Simulation summary

Crystal; Space group; System; Functional; Remark; Result; measured
cubic PdAsSe (110); P213; film thickness 8.6 Å; PBEsol; -; E_vac − EF 5.08 eV; -
AlB2-type HfB2; P6/mmm; substitutional Al on the B site (AlB), 1-in-16 doping, with +1.6% equibiaxial strain parallel to (0001); PBE; -; density of states N(E) averaged over approximately EF ± 0.4 eV 0.089 states/eV per atom; -
K; Im-3m; (001) surface, 15.6 Å film; PBEsol; -; E_vac − EF 2.24 eV; K (bcc, Im-3m): work function = 2.3 eV (polycrystal, photoelectric)
TaNbAl6; C2/m; Hg substituting for Al (next to 8 Al, 2 Nb and 2 Ta), 1 in 36; SevenNet-0 (machine-learned potential); -; substitution energy E_sub 1.36 eV; -
monteponite (CdO); -; (001) facet, film thickness 7.1 Å; PBEsol; -; density of states N(E) averaged over approximately EF ± 0.2 eV 0.069 states/eV per atom; -
ZnSnSb2; I-42d; (110) surface, 4.4 Å film; PET-OMat-S (machine-learned potential); -; γ_surf 0.38 J m⁻²; -
Ca2SnGe2; P4/mbm; -; rVV10; -; density of states N(E) averaged over approximately EF ± 0.4 eV 0.473 states/eV per atom; -
rhombohedral Hf2CN; R-3m; neutral C vacancy defect (VC), relative to the pure elements, supercell of 32 atoms; PET-OMAD-S (machine-learned potential); -; E_form 2.07 eV; -
tetragonal ruthenium nickel silicide RuNiSi4 (101); P4/mmm; film thickness 12.7 Å; PBEsol; doubtful: the cells may differ in a second way, such as a distortion that only some of them made, so their differences needn't come from the stated change; density of states N(E) averaged over approximately EF ± 0.2 eV 0.314 states/eV per atom; -
monoclinic NbW2S3Se3; Cm; two-dimensional crystal, 2 monolayers; PBE+D3(BJ); -; energy of cleavage 0.64 J m⁻²; -
triclinic intermetallic Au4Ag; P-1; -; PBE; -; density of states N(E) averaged over approximately EF ± 0.4 eV 0.270 states/eV per atom; -
tetragonal BaFe2PAs; I4mm; -; PBEsol; -; "a-axis lattice constant 3.832 Å; unit-cell edge length c 12.27 Å; crystallographic density Dx 6.545 g/cc; average nearest-neighbor distance 2.428 Å; minimum distance between any two atoms 2.176 Å"; -
trigonal Cd2HgSeTe2; P3m1; neutral Se vacancy defect (VSe), relative to the pure elements, supercell of 24 atoms; r2SCAN; -; E_form 2.87 eV; -
half-Heusler NiZnSb (110); -; film thickness 8.3 Å; PBE; doubtful; density of states N(E) averaged over approximately EF ± 0.2 eV 0.523 states/eV per atom; -
orthorhombic magnesium cadmium zinc telluride Mg2Cd3ZnTe6; C222; substitutional Sb on the Te site (SbTe) (next to 2 Cd, 1 Mg and 1 Zn), 16.7% Sb doping; PBE+D3(BJ); -; "theoretical largest gap near EF 0.941 eV; theoretical energy gap between occupied and unoccupied states 0.000 eV"; -
pyrite PdSe2; -; substitutional As on the Se site (AsSe), 12.5% As doping; LDA; -; "a-axis lattice constant 6.093 Å; avg. dopant–NN distance (4 neighbors) 2.489 Å; lattice volume change on a per-atom basis -0.474 %"; -
wolframite InTaO4; P2/c; neutral antisite Ta on the In sublattice (TaIn), supercell of 24 atoms; r2SCAN; doubtful: the moment doesn't fit the electron count, so bands are partly filled on this k-mesh; "cell spin magnetic moment 1.332 μB; largest local magnetic moment (spin contribution) 0.554 μB"; -
Zr3CN2; P-3m1; neutral N-on-C antisite, 36-atom cell, from the pure elements; LDA; doubtful: it includes the strain energy of another functional's geometry; E_form -2.57 eV; -
ZrTiSe2Te2; -; neutral antisite Se on the Te sublattice (SeTe) (next to 1 Ti and 2 Zr) in a sheet, relative to the pure elements, supercell of 36 atoms; MACE-MPA-0 (machine-learned potential); -; E_form -0.53 eV; -
orthorhombic strontium calcium silicide SrCaSi (001); Pnma; film thickness 18.0 Å; PBEsol; -; γ_surf 0.71 J m⁻²; -
orthorhombic Al2SeS (100); Pmn21; film thickness 3.7 Å; r2SCAN; doubtful: it includes the strain energy of another functional's geometry; γ_surf 0.51 J m⁻²; -
rhombohedral scandium bismuth aluminum oxide ScBiAl2O6; R3; substitutional Sn on the Bi site (SnBi), 1 in every 4 substituted; r2SCAN; -; "a-axis lattice constant 5.216 Å; unit-cell edge length c 13.18 Å; avg. dopant–NN distance (6 neighbors) 2.269 Å; lattice volume change on a per-atom basis -0.518 %"; -
tetragonal aluminum indium nitride AlInN2; P4/mmm; -; HSE06@PBE; -; theoretical band gap 2.42 eV; Al0.5In0.5N (alloy, wurtzite, P63mc): optical gap = 2.56 eV (film, sputtered on sapphire, degenerate n-type 10^20-10^21 cm-3, Burstein-Moss shifted)
rhombohedral Nb2CN (10-10); R-3m; film thickness 5.4 Å; r2SCAN; doubtful: it includes the strain energy of another functional's geometry; γ_surf 2.77 J m⁻²; -
cubic intermetallic Mg2ZnPd (110); Fm-3m; film thickness 11.4 Å; rev-vdW-DF2; -; density of states N(E) averaged over approximately EF ± 0.2 eV 0.396 states/eV per atom; -
stumpflite (PtSb); -; -; SevenNet-0 (machine-learned potential); -; ΔEf -0.47 eV/atom; formation enthalpy = -105 kJ/mol, or -0.545 eV/atom (298.15 K, direct synthesis calorimetry)
Ti2CN; C2/m; (010) surface, 4.5 Å film; r2SCAN; -; E_vac − EF 3.72 eV; -
monoclinic Ga2Al3P4As (010); Cm; film thickness 5.8 Å; PBEsol; -; theoretical smallest direct gap 0.611 eV; -
Pd2Pt2SiGe3; I4mm; -; LDA; doubtful: it includes the strain energy of another functional's geometry; ΔEf -0.46 eV/atom; -
quartz-type GeO2 (0001); -; film thickness 7.6 Å; PBE0@PBE; -; ionization potential (IP) 10.02 eV; -
monoclinic Tl3AlGa2Se5Te; Cm; -; r²SCAN+D3(BJ); -; "harmonic mean of the directional hole effective masses 0.199 m0; E_mix (ref. Tl3Ga3Se5Te and Tl3Al3Se5Te, both Cm) -3.482 meV/atom"; -
tetragonal Ge3Si; P-4m2; neutral Ge vacancy defect (VGe) (next to 2 Ge and 2 Si), supercell of 32 atoms; PBE; doubtful; "cell spin magnetic moment 0.369 μB; largest local magnetic moment (spin contribution) 0.043 μB"; -